Computed values

Crystal  Space group  Case  Functional  Remark  Result  observed
SrIrRhO$_{6}$  P$\bar{3}$1c, #163  -  optB88-vdW  -  theoretical band gap E$_{g}$ 0.00 eV  -
cubic SrWO$_{3}$  -  -  r2SCAN-L  -  electronic density of states near the Fermi level (within about 0.4 eV) 0.360 states/eV per atom  -
TlMgSbBr$_{6}$  P312, #149  -  v2-sregTM  -  theoretical minimum direct band gap 2.935 eV  -
Ba$_{3}$HfMn$_{2}$O$_{9}$  P$\bar{3}$m1, #164  under +3% shear between [0001] and [11$\bar{2}$0]  PBEsol  -  highest spin magnetic moment among all atomic sites 2.542 μ_B; strain energy per atom 3.778 meV per atom; σ$_{shear}$ 3.268 GPa  -
ZrTiSi  P4/nmm, #129  -  RPA@r2SCAN  -  formation energy -0.42 eV atom⁻¹  -
Al$_{5}$P$_{2}$AsSb$_{2}$  R3m, #160  R3m chemical order, 14% hetero-pairs  r2SCAN  -  total energy with respect to the R3m configuration with 29% unlike-atom pairs -0.445 meV per atom  -
Na$_{3}$Ag$_{3}$Zn$_{2}$NiO$_{6}$  P31m, #157  -  PBEsol+DMFT  -  theoretical band gap E$_{g}$ 0.00 eV  -
Al5N3O3  Pmm2  -  GW (G0W0 from r2SCAN)  -  theoretical band gap E$_{g}$ 5.72 eV  -
Co$_{2}$AlInO$_{8}$  P$\bar{1}$, #2  -  PBEsol  -  electronic density of states near the Fermi level (within about 0.4 eV) 0.524 states/eV per atom; spin polarization around the Fermi energy -54.45 %; highest spin magnetic moment among all atomic sites 0.950 μ_B  -
VSe$_{5}$  Cmcm, #63  magnetic ordering: ferromagnetic  r2SCAN-L  -  theoretical band gap E$_{g}$ 0.00 eV  -
AuNbS3  P21/m  -  LDA  -  electronic density of states near the Fermi level (within about 0.2 eV) 0.079 states/eV per atom  -
NiPd$_{2}$CuSn$_{2}$  Immm, #71  -  PBEsol  -  formation energy -0.29 eV atom⁻¹  -
MgCdZn$_{2}$O$_{4}$  P3m1, #156  -  MACE-MPA-0 (machine-learned potential)  -  formation energy -1.74 eV atom⁻¹  -
tetragonal SrSnO3  I4/mcm  -3.6% uniaxial strain along [110]  rMS-RPBEl  -  strong-absorption onset (α = 10 μm⁻¹) 3.951 eV; 589 nm reflectivity 12.27 %; refractive index at 589 nm 2.078; extinction coefficient κ (λ = 589 nm) 0.000; refractive index at 193 nm 2.421; extinction coefficient κ (λ = 193 nm) 0.407  -
Nb$_{4}$CoPt$_{3}$Al$_{4}$  Pm, #6  -0.8% strain applied along the [010] axis  PBEsol  -  theoretical band gap E$_{g}$ 0.00 eV  -
alpha-Fe$_{2}$O$_{3}$  -  under 10 GPa pressure  r2SCAN  doubtful: the run may have ended in a false, metastable or unconverged electronic or spin state  volume strain ε$_{V}$ -18.44 %  -
Y$_{2}$Ni$_{4}$AlGe$_{3}$  P$\bar{4}$m2, #115  +1.5% strain applied along the [100] axis  r2SCAN  -  c lattice constant 9.772 Å; density ρ 6.891 g/cm3; ⟨d$_{NN}$⟩ 2.495 Å; min. Y–1NN distance 3.068 Å; d$_{max}$ from Y to its first coordination shell 3.206 Å; avg. transverse strain ε$_{T}$ -0.436 %  -
SrMnSb$_{2}$  P4/nmm, #129  +1.5% (001) biaxial strain, out-of-plane dimension fixed  HISS  -  highest spin magnetic moment among all atomic sites 4.566 μ_B  unstrained SrMnSb2 (orthorhombic Pnma): ordered moment = 3.8 μB (for Mn, neutron diffraction)
U$_{2}$RhC$_{2}$  I4/mmm, #139  -  PBEsol  -  volume per atom 14.4 Å³/atom  -
Ti$_{3}$C  Pnma, #62  -  PBEsol  -  B$_{0}$ 162 GPa  -
MnPtCoAl  F$\bar{4}$3m, #216  -  r2SCAN+rVV10  -  formation energy -0.73 eV atom⁻¹  -
C$_{4}$H$_{7}$BrINS$_{2}$  Cc, #9  under 6 GPa pressure  DSH  -  theoretical minimum direct band gap 4.177 eV  -
MgPb$_{4}$SSe$_{4}$  I4/m, #87  under 1.5 GPa pressure  PET-MAD-S 1.6 (machine-learned potential)  -  volume per atom 26.6 Å³/atom  -
V$_{5}$Ge  P$\bar{6}$2m, #189  -  PBEsol+DMFT  -  largest persistent d-electron local moment in the paramagnet 0.300 μ_B; maximum equal-time d-shell moment 1.939 μ_B; quasiparticle mass renormalisation 1.358  -